{"compound": "ordered Mg0.5Zn0.5O", "space_group": "P4/mmm", "system": "-0.75% isotropic strain within the (001) plane", "method": "GGA-PBEsol", "V/N [Å3/atom]": 9.5}
{"compound": "rhombohedral barium titanium oxide", "method": "PET-MAD-S 1.6+D3(BJ) (machine-learned potential)", "V/N [Å3/atom]": 12.8, "measured": "volume = 12.84 Å³/atom (diffraction)"}
{"compound": "NbZrHf4N6", "space_group": "P3m1", "system": "+3% isotropic strain within the (0001) plane", "method": "r²SCAN", "V/N [Å3/atom]": 11.8}
{"compound": "MoTa2N3", "space_group": "P-62m", "method": "GGA-PBE", "V/N [Å3/atom]": 11.4}
{"compound": "FeSi-type osmium monosilicide", "space_group": "P2_13", "system": "+1% isotropic strain within the (111) plane", "method": "MACE-MPA-0 (machine-learned potential)", "V/N [Å3/atom]": 13.8, "measured": "unstrained OsSi (P213): volume = 13.22 Å³/atom (diffraction)"}
{"compound": "Hf5CN4", "space_group": "R-3m", "system": "-1.5% isotropic strain within the (0001) plane", "method": "MACE-MPA-0 (machine-learned potential)", "V/N [Å3/atom]": 11.6}
{"compound": "Cr9Ga2Bi", "space_group": "Pmmm", "method": "GGA-PBE", "V/N [Å3/atom]": 13.0}
{"compound": "B2 AuMg", "system": "under 4 GPa pressure", "method": "GGA-PBE", "V/N [Å3/atom]": 17.3, "measured": "AuMg (Pm-3m) at ambient pressure: volume = 17.31 Å³/atom (diffraction)"}
{"compound": "Pb6S3Se2Te", "space_group": "P4/mmm", "method": "BLYP", "V/N [Å3/atom]": 31.7}
{"compound": "MoSc3N", "space_group": "Pm-3m", "method": "GGA-PBEsol", "V/N [Å3/atom]": 16.4}
{"compound": "In3NPAs", "space_group": "P3m1", "system": "uniaxial strain ∥ [0001]: +0.75%", "method": "GGA-PBE", "V/N [Å3/atom]": 23.8}
{"compound": "ZnO", "space_group": "P42/mnm", "system": "-0.5% biaxial strain in the (001) plane", "method": "PW91", "V/N [Å3/atom]": 12.6, "measured": "unstrained ZnO (P63mc): volume = 11.90 Å³/atom (293 K, diffraction)"}